## RhPt (#123)
PBE results
mean atomic volume: 14.8 Å3/atom

## SnBiSbTe4 (#160)
vdW-DF-cx results
mean atomic volume: 33.3 Å3/atom

## zirconium triselenide (ZrSe3) (#11)
PBE+D3(BJ) results
mean atomic volume: 23.0 Å3/atom
expt.: volume 23.89 Å³/atom (diffraction)

## NbSiAs (#129)
PET-MAD-S 1.6 (machine-learned potential) results
mean atomic volume: 16.2 Å3/atom
expt.: volume 16.04 Å³/atom (diffraction)

## anti-ThCr2Si2-type Ce2BiO2 (#139)
MACE-MPA-0 (machine-learned potential) results
mean atomic volume: 21.2 Å3/atom
expt.: volume 22.35 Å³/atom (diffraction)

## AlGa7As4Sb4 (#6)
r2SCAN results
mean atomic volume: 25.8 Å3/atom

## TiO (P-62m)
LDA results
mean atomic volume: 9.8 Å3/atom
expt.: TiO (Fm-3m): volume 9.89 Å³/atom (diffraction)

## cesium hexafluoroarsenate (CsAsF6) (#148)
r2SCAN results
mean atomic volume: 16.7 Å3/atom

## TaNbC (#156)
PET-OMAD-S (machine-learned potential) results
mean atomic volume: 13.7 Å3/atom

## Ni2In3 (#164)
PBE results
mean atomic volume: 18.3 Å3/atom
expt.: volume 17.65 Å³/atom (diffraction)

## CaZrTe3 (#62)
PBE results
mean atomic volume: 31.4 Å3/atom

## α-zirconium (#194)
ADP (force field) results
mean atomic volume: 23.1 Å3/atom
expt.: volume 23.28 Å³/atom (diffraction)

## In3Ga5Te2Se2S4 (#156)
r2SCAN+D3(BJ)-ATM results
mean atomic volume: 26.3 Å3/atom

## CdMg2O3 (#8)
PBE results
mean atomic volume: 13.6 Å3/atom

## LiCuS (#131)
r2SCAN results
mean atomic volume: 14.3 Å3/atom

## Rh2CoNi2Al5 (#12)
PET-OMat-S (machine-learned potential) results
mean atomic volume: 12.6 Å3/atom

## Cd8SeS3Te4 (#156)
Stillinger-Weber (force field) results
mean atomic volume: 29.5 Å3/atom

## lanthanum tantalate (LaTaO4) (#13)
PBE results
mean atomic volume: 14.0 Å3/atom
expt.: LaTaO4 (Cmc21): volume 13.70 Å³/atom (diffraction)

## Na3Ag5Se4 (#215)
PET-MAD-S 1.6 (machine-learned potential) results
mean atomic volume: 22.8 Å3/atom

## TaW6 (#12)
PBEsol results
mean atomic volume: 15.9 Å3/atom

## SiO2 (Pna21)
rigid-ion Morse (force field) results
remark: doubtful
mean atomic volume: 15.1 Å3/atom
expt.: SiO2 (P3221): volume 12.58 Å³/atom (298 K, diffraction)

## Bi4O4Cl3Br (Amm2)
optB88-vdW results
mean atomic volume: 20.2 Å3/atom

## Mg2Cl3Br (P-6m2)
PET-OMAD-S (machine-learned potential) results
mean atomic volume: 26.4 Å3/atom

## W3Mo4 (#12)
MACE-MPA-0 (machine-learned potential) results
mean atomic volume: 15.8 Å3/atom

## SiAsPO7 (#4)
PBEsol results
mean atomic volume: 10.1 Å3/atom

## CeHf3O8 (Pm-3m)
PBEsol results
mean atomic volume: 11.2 Å3/atom

## K3TeF (R-3m)
PBEsol results
mean atomic volume: 28.3 Å3/atom

## B20 nickel monosilicide (#198)
AM05 results
mean atomic volume: 11.1 Å3/atom
expt.: NiSi (Pnma): volume 12.09 Å³/atom (diffraction)

## Ba2ZrTiO6 (#225)
PBE+U results
mean atomic volume: 14.1 Å3/atom

## PdPt3 (Pm-3m)
LDA results
mean atomic volume: 14.6 Å3/atom

## Ge2SeS3 (#1)
PBEsol results
mean atomic volume: 26.5 Å3/atom

## HfTi3O8 (#71)
PBE results
mean atomic volume: 11.2 Å3/atom